{"formula": "SnGeO4", "sg": "I-4m2", "xc": "HSE06", "calculated band gap [eV]": 3.3}
{"formula": "Al2Ga2N2PAs", "sg": "Cm", "case": "(2+2) SL", "xc": "HSE06", "calculated band gap [eV]": 0.0}
{"formula": "SrCaMg2Cu4", "sg": "P4/mmm", "case": "(1+1) SL", "xc": "WC", "calculated band gap [eV]": 0.0}
{"formula": "Ta4ReWMnCr", "sg": "Pmm2", "case": "(1+1) SL", "xc": "HSE06", "calculated band gap [eV]": 0.0}
{"formula": "KFeO3", "sg": "Pm-3m", "xc": "OFR2", "calculated band gap [eV]": 0.0}
{"formula": "Sc2VPO8", "sg": "P2/c", "case": "(2+2) SL", "xc": "HSE06", "calculated band gap [eV]": 4.6, "measured": "ScV0.5P0.5O4 (alloy, I41/amd): band gap = 3.46 eV (295 K, diffuse reflectance)"}
{"formula": "TiCu2", "sg": "P6/mmm", "xc": "SCAN+rVV10", "remark": "doubtful: the cell isn't fully relaxed", "calculated band gap [eV]": 0.0}
{"formula": "Ir4In3Pb3", "sg": "P2/m", "case": "(1+1) SL", "xc": "OFR2", "calculated band gap [eV]": 0.0}
{"formula": "SrLiBiTe3", "sg": "P2_1/m", "xc": "HSE06", "calculated band gap [eV]": 1.8}
{"formula": "Mg2Cd4AlGa", "sg": "Amm2", "case": "(1+1) SL", "xc": "r2SCAN", "calculated band gap [eV]": 0.0}
{"formula": "CuHg2BSe4", "sg": "I-4", "xc": "HSE06", "calculated band gap [eV]": 0.7}
{"formula": "BaSrGaNbO6", "sg": "R-3m", "case": "2 + 2 superlattice", "xc": "r²SCAN+rVV10", "calculated band gap [eV]": 3.8}
{"formula": "SrNiCuGe", "sg": "P63mc", "xc": "PBEsol", "calculated band gap [eV]": 0.0}
{"formula": "CsSrSb", "sg": "P4/nmm", "xc": "HSE06", "calculated band gap [eV]": 1.9}
{"formula": "LuHBr2", "sg": "P6_3/mmc", "xc": "HSEsol", "calculated band gap [eV]": 4.5}
{"formula": "TiCoGe", "sg": "Pnma", "xc": "HSE06", "calculated band gap [eV]": 0.0}
{"formula": "rutile tin dioxide", "sg": "P4_2/mnm", "xc": "HSE06", "remark": "doubtful: two programs disagree under PBEsol", "calculated band gap [eV]": 2.9, "measured": "band gap = 3.5 eV (n-type electrode)"}
{"formula": "MoPt3", "sg": "Pm-3m", "xc": "SCAN+rVV10", "calculated band gap [eV]": 0.0}
{"formula": "VSnO4", "sg": "Cmmm", "case": "(1+1) SL", "xc": "HSE06", "calculated band gap [eV]": 2.8}
{"formula": "Al2SeSBrCl", "sg": "Pm", "case": "(2+2) SL", "xc": "CAM-B3LYP", "remark": "doubtful: the k-mesh, or the interpolation on it, may be too coarse", "calculated band gap [eV]": 6.8}
{"formula": "Ta3Zn", "sg": "Pm-3n", "xc": "HSE06", "calculated band gap [eV]": 0.0}
{"formula": "Y2N", "sg": "P6_3mc", "xc": "r2SCAN", "calculated band gap [eV]": 0.0}
{"formula": "U2AsPS2", "sg": "P4/nmm", "case": "(2+2) SL", "xc": "HSE06", "calculated band gap [eV]": 0.0}
{"formula": "Sc2HfIn", "sg": "P4/mmm", "xc": "HISS", "calculated band gap [eV]": 0.0}
{"formula": "CaLaCu2Si2Ge2", "sg": "Cm", "case": "(2+2) SL", "xc": "PBEsol", "calculated band gap [eV]": 0.0}
{"formula": "CaPb2Te3", "sg": "Immm", "xc": "PBEsol", "calculated band gap [eV]": 1.1}
{"formula": "lautite (CuAsS)", "sg": "Pnma", "xc": "r2SCAN", "calculated band gap [eV]": 0.0}
{"formula": "Sr4Pt2AuZn", "sg": "P-6m2", "xc": "EV93", "calculated band gap [eV]": 0.0}
{"formula": "Rb2AgAuC4", "sg": "P-4m2", "case": "(2+2) SL", "xc": "HSE06", "calculated band gap [eV]": 3.3}
{"formula": "HfPtNi4", "sg": "F-43m", "xc": "SCAN+rVV10", "calculated band gap [eV]": 0.0}
{"formula": "ZrSnS2TeSe", "sg": "Pm", "case": "(2+2) SL", "xc": "HISS+SOC", "calculated band gap [eV]": 0.0}
{"formula": "MoP2 (molybdenum diphosphide)", "sg": "Cmc2_1", "xc": "HSE06", "calculated band gap [eV]": 0.0, "measured": "band gap = 0 eV (orthorhombic Cmc21, metallic, no gap)"}